{"compound": "Mg-Lu-Sc-In compound MgLuScIn", "space_group": "F4̄3m", "method": "PET-OMAD-S (machine-learned potential)", "enthalpy of formation [eV/atom]": -0.29}
{"compound": "Cd₆MgSeTe₆", "space_group": "R3m", "method": "DFT-HSE06", "enthalpy of formation [eV/atom]": -0.69}
{"compound": "LiCuAl₂Se₄ (lithium copper aluminum selenide)", "space_group": "I4̄", "method": "DFT-PBEsol", "Debye characteristic temperature from elastic data [K]": 278.0}
{"compound": "Ba₂SrW₂O₉ (barium strontium tungsten oxide)", "space_group": "R3̄m", "system": "under +2.25% shear between [11̄00] and [0001]", "method": "PET-OMat-S (machine-learned potential)", "strain energy per atom [meV per atom]": 1.146, "σ_shear [GPa]": 1.126}
{"compound": "Zn₃Cd₂In₂S₈ (zinc cadmium indium sulfide)", "space_group": "F222", "system": "(001) biaxial strain, ε∥ = -3.6%, ε⊥ = 0", "method": "PET-OMat-S+D3(BJ) (machine-learned potential)", "remark": "without LO-TO splitting", "ω_max(Γ) [cm-1]": 355}
{"compound": "WTiN (tungsten titanium nitride)", "space_group": "C2/m", "method": "DFT-HSE06", "calculated band-gap energy [eV]": 0.00}
{"compound": "Y3GaO6", "space_group": "Cmc21", "method": "DFT-HSE06", "calculated band-gap energy [eV]": 5.49, "experimental value": "band gap 5.49 eV (powder, UV-visible absorption)"}
{"compound": "HgLi₂SeSnTe₃", "space_group": "Cm", "system": "+2.4% strain applied along the [010] axis", "method": "evGW@r2SCAN", "calculated lowest direct bandgap [eV]": 1.469}
{"compound": "Ag₂Ba₂La₂S₅Se", "space_group": "Cm", "system": "in the Sr₂La₂Ag₂SeS₅ lattice", "method": "DD-r2SCANH+SOC", "calculated lowest direct bandgap [eV]": 2.271}
{"compound": "1T-NbTe2", "space_group": "P-3m1", "system": "+1.5% uniaxial strain along [11-20]", "method": "optB86b-vdW", "V/N [Å³ per atom]": 26.6, "experimental value": "unstrained NbTe2 (C2/m): volume 26.20 Å³/atom (diffraction)"}
{"compound": "AgCu2AsO4", "space_group": "I-42m", "method": "HISS", "remark": "doubtful: it relaxed to a cell whose proportions differ from the given one's by over 8%", "calculated band-gap energy [eV]": 1.51}
{"compound": "Sr₂AlBiO₆ (strontium aluminum bismuth oxide)", "space_group": "I4/m", "method": "TASK", "remark": "doubtful", "hole effective mass mh* harmonically averaged over directions [m₀]": 1.272}
{"compound": "Mn-Pd-Pt-Ni compound Mn₃PdPt₂Ni₆", "space_group": "C2/m", "method": "r2SCAN+rVV10", "magnetic moment [μB/atom]": 1.36}
{"compound": "As₃Ga₇N₂P₂", "space_group": "R3m", "system": "-0.75% equibiaxial strain in (0001)", "method": "DFT-PBEsol", "remark": "without LO-TO splitting", "ω_max(Γ) [cm-1]": 580}
{"compound": "AgHS", "space_group": "Aem2", "system": "+0.75% equibiaxial strain in (100)", "method": "r2SCAN+D3(BJ)", "remark": "without LO-TO splitting", "ω_max(Γ) [cm-1]": 2430}
{"compound": "CsRbAg₂Se₂ (cesium rubidium silver selenide)", "space_group": "P4mm", "system": "in the CsRbNa₂Se₂ lattice", "method": "DFT-HSE06", "calculated band-gap energy [eV]": 1.50}
{"compound": "Ti₆NbMoGe₄ (titanium niobium molybdenum germanide)", "space_group": "C2/m", "method": "DFT-PBEsol", "enthalpy of formation [eV/atom]": -0.57}
{"compound": "GeO₄Zr", "space_group": "I4̄m2", "method": "DFT-r2SCAN", "hole effective mass mh* harmonically averaged over directions [m₀]": 4.667}
{"compound": "NbAu2", "space_group": "P6/mmm", "method": "PBEsol+SOC", "lowest zone-centre optic mode frequency (negative when imaginary) [cm-1]": 58.94}
{"compound": "CCdN₂", "space_group": "R3̄m", "method": "r2SCAN+D3(BJ)-ATM", "calculated band-gap energy [eV]": 2.82}
{"compound": "AgFGeSe", "space_group": "P4/nmm", "method": "DFT-r2SCAN", "hole effective mass mh* harmonically averaged over directions [m₀]": 0.424}
{"compound": "Mg₂ScWS₆ (magnesium scandium tungsten sulfide)", "space_group": "R3", "method": "HISS", "V/N [Å³ per atom]": 19.5}
{"compound": "Ca-Cu-Au-Ga compound Ca₄Cu₃AuGa₂", "space_group": "Cm", "system": "(001) biaxial strain, ε∥ = +2%, ε⊥ = 0", "method": "r2SCAN+SOC", "density of states N(E) averaged over approximately EF ± 0.2 eV [states/eV per atom]": 0.465, "strain energy per atom [meV per atom]": 6.914, "mean in-plane stress (negative in compression) [GPa]": 2.480}
{"compound": "SrCaO₂ (strontium calcium oxide)", "space_group": "P4/mmm", "method": "DFT-r2SCAN", "lowest zone-centre optic mode frequency (negative when imaginary) [cm-1]": 157.2, "isotropic average of the lattice thermal conductivity tensor at 300 K [W/(m·K)]": 8.331, "κph(300 K) perpendicular to the c axis [W/(m·K)]": 8.607, "direction-averaged lattice contribution to the thermal conductivity at 300 K with every element isotopically pure [W/(m·K)]": 8.383}